Computed values

ZrCuPdAl (F-43m, #216) (lattice fixed to that of ZrIrPdAl) was studied in LDA, where its N(E) within ~0.2 eV of EF equals 0.404 states/eV per atom and its average Fermi velocity equals 4.442 10⁵ m/s. TaNiSi (F-43m, #216) was studied in HSE06, where its lowest zone-centre optic mode frequency (negative when imaginary) equals 238.6 cm⁻¹. Within r²SCAN+D3(BJ), SeO2 (Pmc21, #26) (+1% uniaxial strain parallel to [010]) is found to have a lowest zone-centre optic mode frequency (negative when imaginary) of 46.12 cm⁻¹. Cd2Zn4S3Se3 (P3m1, #156) (-0.5% isotropic strain within the (10-10) plane) was studied in PET-OMAD-S (machine-learned potential) (remark: without LO-TO splitting), where its highest optical phonon frequency at Γ equals 323 cm⁻¹. Hf2InN (R3m, #160) was studied in HSE06 (remark: doubtful: it includes the strain energy of another functional's geometry), where its enthalpy of formation equals -1.1 eV atom⁻¹. Within GGA-PBEsol, Mn4Fe2GeSi (P-4m2) (at 4 GPa) (remark: doubtful; without LO-TO splitting) is found to have a highest optical phonon frequency at Γ of 378 cm⁻¹. ZrGeO4 (I41/a, #88) (+1.5% isotropic strain within the (001) plane) was studied in r²SCAN (remark: without LO-TO splitting), where its highest optical phonon frequency at Γ equals 771 cm⁻¹. In experiments on unstrained ZrGeO4 (I41/a), the highest zone-centre phonon is 802 cm⁻¹ (powder, Raman spectroscopy). Within PET-OMat-S (machine-learned potential), Mg2SiSe4 (I-42m, #121) is found to have a volume per atom of 28 Å3/atom. YOF (Pnma, #62) was studied in GGA-PBEsol, where its incompressibility equals 99 GPa. RbPbSbCl6 (P312) (at 1 GPa) was studied in r²SCANh, where its computed direct gap Eg,dir equals 3.814 eV. ScGaAl2O6 (R3m) was studied in r²SCAN+D3(BJ), where its CBM effective mass equals 0.47 m_e. Within rVV10, GaSeCl (P21/m, #11) is found to have a volume per atom of 26 Å3/atom. Within HSE06, HfTiAu2 (P4mm) is found to have an enthalpy of formation of -0.5 eV atom⁻¹. Within optB88-vdW, ZnSc4Zr (P4/mmm, #123) is found to have a volume per atom of 22 Å3/atom. Within HSE06, Ni6AgSb (P-6m2, #187) is found to have a net magnetization of 0.6 μB per atom. Cd3Hg2SeTe4 (R3m, #160) (-0.8% isotropic strain within the (10-10) plane) was studied in Stillinger-Weber (force field), where its strain energy per atom equals 0.980 meV per atom and its average in-plane stress (tensile positive) equals -0.604 GPa. Within GGA-PBEsol, HgSiS (Pmn21, #31) is found to have a lattice parameter a of 3.277 Å, a lattice parameter b of 7.336 Å, a lattice parameter c of 5.104 Å, a mass density of 7.057 g/cc and a mean nearest-neighbor separation of 2.511 Å. BaSbAs (Amm2, #38) was studied in GGA-PBEsol, where its volume per atom equals 31 Å3/atom. Rh4Co (I4/m, #87) was studied in v2-sregTM, where its net magnetization equals 0.5 μB per atom. Zn3Sn (R-3m, #166) was studied in GGA-PBEsol, where its volume per atom equals 18 Å3/atom. BaCuYSe3 (P21/m, #11) (lattice fixed to that of BaCuBiSe3) was studied in HSE06, where its computed direct gap Eg,dir equals 1.566 eV. Within r²SCAN, TaWIr6 (P-6m2, #187) is found to have a bulk resistivity at room temperature of 15 uOhm cm. Within rVV10, WTlOBr4 (C2/m, #12) is found to have an enthalpy of formation of -1.2 eV atom⁻¹. Ti2PdB2 (Cmmm, #65) was studied in SevenNet-0 (machine-learned potential) (remark: doubtful: it relaxed to a cell whose proportions differ from the given one's by over 8%), where its incompressibility equals 166 GPa.